Computed values

At the PET-OMat-S (machine-learned potential) level, VBiBa<sub>2</sub>O<sub>6</sub> [I4/m] shows an elastic stiffness constant C<sub>44</sub> of 25.26 GPa, a Poisson's ratio (Voigt–Reuss–Hill average) of 0.344, a longitudinal acoustic velocity (polycrystalline average) of 5.153 km s⁻¹, a polycrystalline shear wave velocity of 2.511 km s⁻¹ and a θ<sub>D</sub>^el of 338.8 K. According to PET-MAD-S 1.6 (machine-learned potential), Au2CuSn3 [P63/mmc] has an elastic stiffness constant C<sub>44</sub> of 24.07 GPa, a Poisson's ratio (Voigt–Reuss–Hill average) of 0.364, a longitudinal acoustic velocity (polycrystalline average) of 3.280 km s⁻¹, a polycrystalline shear wave velocity of 1.515 km s⁻¹ and a θ<sub>D</sub>^el of 182.8 K. At the PET-MAD-S 1.6 (machine-learned potential) level, Al<sub>2</sub>CuIr [P4/mmm] shows an elastic stiffness constant C<sub>44</sub> of 116.5 GPa, a Poisson's ratio (Voigt–Reuss–Hill average) of 0.271, a longitudinal acoustic velocity (polycrystalline average) of 5.229 km s⁻¹, a polycrystalline shear wave velocity of 2.930 km s⁻¹ and a θ<sub>D</sub>^el of 410.4 K. At the Stillinger-Weber (force field) level, Hg3STe2 [P3m1] shows an elastic stiffness constant C<sub>44</sub> of 14.79 GPa, a Poisson's ratio (Voigt–Reuss–Hill average) of 0.351, a longitudinal acoustic velocity (polycrystalline average) of 2.951 km s⁻¹, a polycrystalline shear wave velocity of 1.413 km s⁻¹ and a θ<sub>D</sub>^el of 151.4 K. At the PET-OMat-S (machine-learned potential) level, Bi<sub>2</sub>MnCa [I-4m2] shows an elastic stiffness constant C<sub>44</sub> of 14.43 GPa, a Poisson's ratio (Voigt–Reuss–Hill average) of 0.308, a longitudinal acoustic velocity (polycrystalline average) of 2.884 km s⁻¹, a polycrystalline shear wave velocity of 1.520 km s⁻¹ and a θ<sub>D</sub>^el of 166.9 K. As measured, Bi2MnCa (P4/nmm) has a Debye temperature of 279 K (from Debye fit of unit-cell volume versus temperature, 5-295 K, X-ray powder diffraction). According to DFT (LDA), AlIn<sub>2</sub>SbAs<sub>2</sub> [I-4m2] has an elastic stiffness constant C<sub>44</sub> of 35.28 GPa, a Poisson's ratio (Voigt–Reuss–Hill average) of 0.288, a H<sub>V</sub> (empirical estimate) of 4.228 GPa, a longitudinal acoustic velocity (polycrystalline average) of 4.212 km s⁻¹, a polycrystalline shear wave velocity of 2.297 km s⁻¹ and a θ<sub>D</sub>^el of 252.6 K. At the PET-OMat-S+D3(BJ) (machine-learned potential) level, NiK<sub>2</sub>Cl<sub>4</sub> [P4/mmm] shows an elastic stiffness constant C<sub>44</sub> of 11.19 GPa, a Poisson's ratio (Voigt–Reuss–Hill average) of 0.226, a longitudinal acoustic velocity (polycrystalline average) of 3.553 km s⁻¹, a polycrystalline shear wave velocity of 2.114 km s⁻¹ and a θ<sub>D</sub>^el of 230.0 K. At the MACE-MPA-0+D3(BJ) (machine-learned potential) level, GaCu<sub>2</sub>ScO<sub>4</sub> [P-3m1] shows an elastic stiffness constant C<sub>44</sub> of 19.93 GPa, a Poisson's ratio (Voigt–Reuss–Hill average) of 0.355, a longitudinal acoustic velocity (polycrystalline average) of 5.967 km s⁻¹, a polycrystalline shear wave velocity of 2.831 km s⁻¹ and a θ<sub>D</sub>^el of 413.1 K. According to MACE-MPA-0+D3(BJ) (machine-learned potential), ZnCaO<sub>2</sub> [R3m] has an elastic stiffness constant C<sub>44</sub> of 10.38 GPa and a Poisson's ratio (Voigt–Reuss–Hill average) of 0.405. At the MACE-MPA-0 (machine-learned potential) level, MoHfN<sub>2</sub> [P-3m1] shows an elastic stiffness constant C<sub>44</sub> of 126.9 GPa, a Poisson's ratio (Voigt–Reuss–Hill average) of 0.306, a longitudinal acoustic velocity (polycrystalline average) of 6.100 km s⁻¹, a polycrystalline shear wave velocity of 3.226 km s⁻¹ and a θ<sub>D</sub>^el of 478.9 K. According to PBE+D3(BJ), trigonal tellurium has an elastic stiffness constant C<sub>44</sub> of 47.22 GPa, a Poisson's ratio (Voigt–Reuss–Hill average) of 0.230, a longitudinal acoustic velocity (polycrystalline average) of 3.202 km s⁻¹, a polycrystalline shear wave velocity of 1.896 km s⁻¹ and a θ<sub>D</sub>^el of 196.7 K. As measured, it has a C44 of 31.3 GPa (single crystal, 295 K, sound velocity), a Poisson's ratio of 0.33 (hexagonal), a longitudinal speed of sound of 2610 m/s (hexagonal, 293 K), a transverse speed of sound of 1.41 km/s (polycrystal, 98% dense, ultrasonic pulse-echo) and a Debye temperature of 153 K (low-temperature value). According to SevenNet-l3i5+D3(BJ) (machine-learned potential), Li<sub>2</sub>SbOF<sub>5</sub> [P3<sub>1</sub>] has an elastic stiffness constant C<sub>44</sub> of 37.23 GPa, a Poisson's ratio (Voigt–Reuss–Hill average) of 0.237, a longitudinal acoustic velocity (polycrystalline average) of 4.886 km s⁻¹, a polycrystalline shear wave velocity of 2.870 km s⁻¹ and a θ<sub>D</sub>^el of 426.5 K. According to DFT-PBEsol, Rh<sub>2</sub>Sb [Fm-3m] has an elastic stiffness constant C<sub>44</sub> of 50.75 GPa, a Poisson's ratio (Voigt–Reuss–Hill average) of 0.360, a longitudinal acoustic velocity (polycrystalline average) of 4.982 km s⁻¹, a polycrystalline shear wave velocity of 2.332 km s⁻¹ and a θ<sub>D</sub>^el of 299.5 K. According to SevenNet-0 (machine-learned potential), GaB<sub>3</sub>As<sub>2</sub>Sb<sub>2</sub> [P3m1] has an elastic stiffness constant C<sub>44</sub> of 24.56 GPa. According to MACE-MPA-0 (machine-learned potential), GaScLa<sub>2</sub>O<sub>6</sub> [P4/mmm] has an elastic stiffness constant C<sub>44</sub> of 85.31 GPa, a Poisson's ratio (Voigt–Reuss–Hill average) of 0.274, a longitudinal acoustic velocity (polycrystalline average) of 6.763 km s⁻¹, a polycrystalline shear wave velocity of 3.772 km s⁻¹ and a θ<sub>D</sub>^el of 535.5 K. According to DFT-r2SCAN, Pd (palladium) has an elastic stiffness constant C<sub>44</sub> of 59.84 GPa. In the lab, Pd (Fm-3m) shows a C44 of 71.73 GPa (single crystal, 300 K). According to MACE-MPA-0 (machine-learned potential), ordered GaP<sub>0.2</sub>As<sub>0.8</sub> [I-4] has an elastic stiffness constant C<sub>44</sub> of 48.97 GPa. According to SevenNet-l3i5 (machine-learned potential), Li<sub>3</sub>SbTe<sub>3</sub>S [R3m] has an elastic stiffness constant C<sub>44</sub> of 6.86 GPa. According to MACE-MPA-0 (machine-learned potential), Sc4AlN5 [R-3m] has an elastic stiffness constant C<sub>44</sub> of 141.2 GPa, a Poisson's ratio (Voigt–Reuss–Hill average) of 0.209, a longitudinal acoustic velocity (polycrystalline average) of 9.855 km s⁻¹, a polycrystalline shear wave velocity of 5.977 km s⁻¹ and a θ<sub>D</sub>^el of 887.0 K. At the PET-MAD-S 1.6 (machine-learned potential) level, ZnCdK<sub>2</sub>Sb<sub>2</sub> [P-6m2] shows an elastic stiffness constant C<sub>44</sub> of 12.94 GPa, a Poisson's ratio (Voigt–Reuss–Hill average) of 0.205, a longitudinal acoustic velocity (polycrystalline average) of 3.426 km s⁻¹, a polycrystalline shear wave velocity of 2.088 km s⁻¹ and a θ<sub>D</sub>^el of 214.5 K. According to MACE-MPA-0 (machine-learned potential), GaN (gallium nitride) has an elastic stiffness constant C<sub>44</sub> of 83.62 GPa, a Poisson's ratio (Voigt–Reuss–Hill average) of 0.230, a H<sub>V</sub> (empirical estimate) of 15.41 GPa, a longitudinal acoustic velocity (polycrystalline average) of 6.994 km s⁻¹, a polycrystalline shear wave velocity of 4.139 km s⁻¹ and a θ<sub>D</sub>^el of 601.8 K. Experiment gives it a C44 of 105 GPa (wurtzite), a Poisson's ratio of 0.255 (isotropic average of measured elastic constants), a Vickers hardness of 12 GPa, a longitudinal speed of sound of 7.8 km/s (from the single-crystal elastic constants), a transverse speed of sound of 4.44 km/s (from the single-crystal elastic constants) and a Debye temperature of 600 K (298 K). At the MACE-MPA-0 (machine-learned potential) level, HfSmSi [I4/mmm] shows an elastic stiffness constant C<sub>44</sub> of 37.74 GPa. At the PET-OMat-S (machine-learned potential) level, Sn<sub>2</sub>Si [P3m1] shows an elastic stiffness constant C<sub>44</sub> of 23.99 GPa, a Poisson's ratio (Voigt–Reuss–Hill average) of 0.248, a H<sub>V</sub> (empirical estimate) of 4.013 GPa, a longitudinal acoustic velocity (polycrystalline average) of 4.080 km s⁻¹, a polycrystalline shear wave velocity of 2.361 km s⁻¹ and a θ<sub>D</sub>^el of 248.8 K. At the SevenNet-l3i5 (machine-learned potential) level, VHf<sub>2</sub>C<sub>3</sub> [P-3m1] shows an elastic stiffness constant C<sub>44</sub> of 185.9 GPa.